{"compound": "Cr2Ga4Sc", "space_group": "#139", "method": "MACE-MPA-0 (machine-learned potential)", "volume [A^3/atom]": 15}
{"compound": "zirconium molybdate", "space_group": "#12", "method": "OFR2", "remark": "doubtful: it relaxed to a cell whose proportions differ from the given one's by over 8%", "volume [A^3/atom]": 15, "observed": "ZrMo2O8 (C2/c): volume 13.00 Å³/atom (diffraction)"}
{"compound": "Cl6LaRb3", "space_group": "#12", "method": "PET-OMAD-S (machine-learned potential)", "volume [A^3/atom]": 36}
{"compound": "Ag2S2Se2SiZn", "space_group": "#1", "method": "MACE-MPA-0 (machine-learned potential)", "volume [A^3/atom]": 23}
{"compound": "Li3Na3Ni2O6Zn", "space_group": "#157", "method": "r2SCAN", "volume [A^3/atom]": 11}
{"compound": "Co5GaC2", "space_group": "Immm", "method": "r2SCAN", "remark": "not the ground state; doubtful: it relaxed to a cell whose proportions differ from the given one's by over 8%", "volume [A^3/atom]": 10}
{"compound": "Al6P5Sb", "space_group": "#5", "method": "MACE-MPA-0+D3(BJ) (machine-learned potential)", "volume [A^3/atom]": 21}
{"compound": "Se4Te2V3", "space_group": "#8", "method": "r2SCAN+D3(BJ)", "volume [A^3/atom]": 21}
{"compound": "Co2La3LuSn5", "space_group": "#8", "method": "HSEsol", "volume [A^3/atom]": 24}
{"compound": "ZnCd3Hg6S4Te6", "space_group": "Pm", "method": "PET-OMat-S+D3(BJ) (machine-learned potential)", "volume [A^3/atom]": 30}
{"compound": "PtSr3", "space_group": "#167", "method": "r2SCAN", "volume [A^3/atom]": 43}
{"compound": "Cu4Y3Zn2", "space_group": "#12", "method": "r2SCAN", "volume [A^3/atom]": 19}